Computed values

formula, symmetry, system, measured, functional, remark, result
Be3Zn3S4Te2, P3m1, -1.5% biaxial strain in the (0001) plane, -, PBEsol, -, theoretical min. direct gap 1.328 eV
SNF3, Pnma, at 6 GPa, -, DD-PBE0, -, theoretical min. direct gap 8.974 eV
SrPb3Po4, Pm-3m, -, -, vdW-DF-C09, -, ΔHf -0.58 eV per atom
trigonal RbCrS2O8, No. 147, +1.2% shear strain between [0001] and [1-100], -, MACE-MPA-0 (machine-learned potential), -, strain energy Es 0.127 meV atom⁻¹; τ_shear 0.228 GPa
hexagonal Sc2Co3Al, No. 194, -, -, PET-OMat-S (machine-learned potential), -, single-crystal elastic constant C44 29.38 GPa; isotropic Poisson ratio (VRH) 0.341; aggregate compressional wave velocity VP 5.730 km/s; transverse acoustic velocity vT in polycrystalline form 2.817 km/s; Debye temperature ΘD from the average sound velocity 388.5 K
orthorhombic MgZn2Te3, No. 44, -, -, PET-MAD-S 1.6 (machine-learned potential), -, bulk modulus B0 42 GPa
monoclinic Na4GaCl5, No. 12, +2% biaxial strain in the (001) plane, -, PBEsol, -, atomic volume 23.4 Å³ per atom
C16H4Cl4N4, P-1, "+1% biaxial strain in the (010) plane, other dimensions held", -, r²SCAN+D3(BJ), -, theoretical bandgap 1.74 eV
cubic CoAu3, No. 221, -, -, HSE06, not the ground state, theoretical bandgap 0.00 eV
orthorhombic Fe3Co3PdNi5, No. 25, -, -, r2SCAN, -, DOS within ~0.4 eV of EF 0.605 states/eV per atom; spin polarization near the Fermi level -55.51 %; highest spin magnetic moment among all atomic sites 3.106 μB
tetragonal MgMn2B2, No. 139, -, -, r2SCAN, doubtful: it relaxed to a cell whose proportions differ from the given one's by over 8%, lowest zone-center optical phonon frequency (negative if imaginary) 233.3 cm-1
hexagonal YPd2Mg3, No. 191, -, -, r2SCAN, -, atomic volume 20.0 Å³ per atom
trigonal Al5InP2As4, No. 156, -, -, revTPSS, -, average electron effective mass 0.32 mₑ
rhombohedral PtZr2S3Se3, No. 146, -, -, rev-vdW-DF2, -, average electron effective mass 0.71 mₑ
triclinic Pt3AgAu, No. 1, -, -, r2SCAN, -, DOS within ~0.4 eV of EF 0.835 states/eV per atom; total energy with respect to the Cm-ordered phase -0.673 meV atom⁻¹
Zr3Se4Te2, C2/m, -, -, rev-vdW-DF2, -, ΔHf -1.20 eV per atom
hexagonal TiZnSn, No. 194, on the lattice of TiZnAl, -, HSE06, -, theoretical bandgap 0.00 eV
monoclinic InGaAl2N4, No. 12, -, -, r²SCAN+rVV10, -, hole conductivity effective mass (directional harmonic mean) 0.862 mₑ
hexagonal GaAlS2, No. 187, -, -, HSE06+D3, -, atomic volume 22.0 Å³ per atom
orthorhombic Mn4Ni3Al, No. 71, -, -, MACE-MPA-0 (machine-learned potential), doubtful: it relaxed to a cell whose proportions differ from the given one's by over 8%, lowest zone-center optical phonon frequency (negative if imaginary) 99.40 cm-1
wolframite nickel tungsten oxide, -, at 4 GPa, -, r2SCAN, -, longest Ni–neighbour distance in the first coordination sphere 2.043 Å; ΔV/V -2.152 %
CdBe4S2Se3, Imm2, -, -, PET-OMAD-S (machine-learned potential), -, atomic volume 17.6 Å³ per atom
tetragonal CoAg6Al, No. 123, -, -, PBEsol, -, DOS within ~0.4 eV of EF 0.596 states/eV per atom; highest spin magnetic moment among all atomic sites 1.665 μB
NaCuCdS2, P3m1, at 4.5 GPa, -, PBEsol, -, theoretical min. direct gap 0.323 eV
cubic K3VTe4, No. 217, -, -, LDA, -, theoretical bandgap 0.39 eV
orthorhombic InGaS3, No. 36, +1.2% biaxial strain in the (010) plane, "InGaS3 (Cmc21): a = 3.811, b = 19.06, c = 6.194 Å (on the paper's own axes)", r²SCAN+D3(BJ), -, unit cell dimension a 3.808 Å; unit cell dimension b 19.03 Å; unit-cell parameter c 6.227 Å; ρ_calc 4.132 g/cm^3; ⟨dNN⟩ 2.337 Å; shortest center-to-vertex distance in the S coordination polyhedron 2.241 Å
tetragonal IrMn, No. 123, -, -, PBEsol, -, DOS within ~0.4 eV of EF 0.984 states/eV per atom; highest spin magnetic moment among all atomic sites 2.014 μB; orbital magnetic moment μL of the most magnetic species 0.060 μB
Cu2HgZrS2Te2, C2, -1.5% uniaxial strain along [001], -, optB88-vdW, -, theoretical bandgap 0.36 eV
Cs2Ge2Se5, P21/c, -, -, MACE-MPA-0 (machine-learned potential), -, isotropic shear modulus μ (Hill approximation) 2.76 GPa; E_Hill 7.51 GPa; isotropic Poisson ratio (VRH) 0.361; aggregate compressional wave velocity VP 1.844 km/s; transverse acoustic velocity vT in polycrystalline form 0.860 km/s; Debye temperature ΘD from the average sound velocity 84.37 K
tetragonal Fe5Ir4, No. 139, +2.4% shear strain between [110] and [001], -, PBEsol+DMFT, not the ground state, theoretical bandgap 0.00 eV
rhombohedral PuO, No. 166, +2.4% uniaxial strain along [1-100], -, r2SCAN, -, net magnetization 0.00 μB/atom
rhombohedral ThPb, No. 166, -, ThPb (I41/amd): volume = 29.15 Å³/atom (diffraction), PBEsol+SOC, -, atomic volume 29.1 Å³ per atom